Calculated properties

Li2RhO3 (lithium rhodate(IV)) (C2/m, No. 12) by DFT-r2SCAN (remark: the magnetic order is undecided) → total magnetic moment per atom 0.17 μ_B/atom
perrierite-type Sr4Ti5Si4O22 (C2/m, No. 12) by r2SCAN+U → enthalpy of formation -3.35 eV per atom
BaIn4Te7 (Pmn21, No. 31) by r2SCAN+rVV10 → B0 18 GPa
FeNi5 (C2/m, No. 12), (20-1) surface plane by DFT-r2SCAN → surface energy per unit area 2.18 J/m^2
N2S3O (Cc) by r2SCAN+rVV10 → total magnetic moment per atom 0.00 μ_B/atom
G-praseodymium disilicate by DFT-HSE06 → enthalpy of formation -3.29 eV per atom
CuCd2AlS4 (Cm, No. 8) by the study of doping limits (r2SCAN, against HSE06's band edges) → n-type doping limit below the CBM 0.87 eV, p-type Fermi level limit above Ev 0.16 eV, lower of the n-type and p-type doping limits 0.16 eV
Er4Sb3 (I-43d, No. 220) by r2SCAN+rVV10 → B0 77 GPa
Ag2HgSnTeSe3 (P1, No. 1) by r2SCAN+rVV10 → B0 27 GPa
YVO3 (Pnma, No. 62) by r2SCAN+U, with HSE06's ε∞ → highest zone-centre phonon wavenumber with the longitudinal-optical (LO) correction 710 cm⁻¹
La4In2N (I4/mmm, No. 139) by r2SCAN+rVV10 → shear modulus 19 GPa, tensile modulus 52 GPa
NdZnAsO (P4/nmm, No. 129) by DFT-HSE06 (remark: 4f levels left out) → computed smallest valence-to-conduction band separation at the same k-point 1.61 eV, computed SOC-corrected band gap 1.50 eV; vs observed: band gap 1.9 eV (optical)
chalcopyrite TlCuS2 (I-42d) by r2SCANh → mean atomic volume 22.1 A^3/atom; vs observed: volume 21.87 Å³/atom (diffraction)
YBi3O6 (R-3, No. 148) by r2SCAN+rVV10 → shear modulus 33 GPa, tensile modulus 83 GPa
GaSbO4 (gallium antimonate) (Cmmm, No. 65) by derived from HSE06, and from the study of doping limits (r2SCAN, against HSE06's band edges) → energy difference between the n-type and p-type doping limits 1.81 eV
Ca2LaN (P4/nmm, No. 129) by r2SCAN+rVV10 → volumetric mass density 3.35 g/cm3, energy relative to the most stable decomposition products 39 meV per atom, E_coh 4.12 eV per atom, DOS(EF) 0.58 per eV per atom